DFT results

Task: estimate the rev-vdW-DF2 result for AsAl3B2N6 (space group P3m1) (at 1.5 GPa).
Answer: volumetric change -0.963 %

When Fe2Se3O9 (P63/m) is measured, the volume is 14.04 Å³/atom (293 K, diffraction).
Q: What does PBE+U give for Fe2Se3O9 (space group P6_3/m, No. 176)?
A: The atomic volume is 15.4 Å³/atom.

As measured, InN (P63mc) has a nanoindentation hardness of 8.8 GPa (295 K, nanoindentation on the basal faces).
Task: estimate the PBEsol result for InN (space group F-43m).
Answer: polycrystalline shear modulus in the Voigt-Reuss-Hill approximation 52.79 GPa, aggregate Young's modulus Y (VRH) 140.1 GPa, ΔE relative to the WZ phase 10.69 meV per atom, Poisson's ratio νH in the Hill approximation 0.327, estimated Vickers hardness (empirical correlation) 7.971 GPa and polycrystalline longitudinal sound velocity 5.455 km s⁻¹

Task: estimate the PBE result for PtAu (space group P-6m2) (+2.25% biaxial strain in the (0001) plane) (remark: without LO-TO splitting).
Answer: highest optical phonon frequency at Γ 156 cm⁻¹

Q: What does LAK give for Pb3SnTi2O9 (space group Cmmm, No. 65)?
A: The atomic volume is 13.0 Å³/atom.

Q: What does PBE+U give for Gd3AsO7 (space group C222_1, No. 20)?
A: The heat of formation is -3.25 eV/atom.

Q: What does PBE give for ordered WGe0.25Si1.75 (space group Pm, No. 6)?
A: The a is 4.574 Å, the lattice parameter b is 4.590 Å, the unit-cell parameter c is 7.942 Å, the theoretical density is 10.00 g/cc, the average distance from each atom to its closest neighbor is 2.608 Å and the conventional-cell β is 90.20 degrees.

Task: estimate the PET-OMAD-S (machine-learned potential) result for an atomically thin sheet of GeSb2Se2Te2 (both in-plane lattice constants changed by -0.75%).
Answer: energy relative to the unstrained structure 0.517 meV per atom and average in-plane stress (tensile positive) -0.550 N/m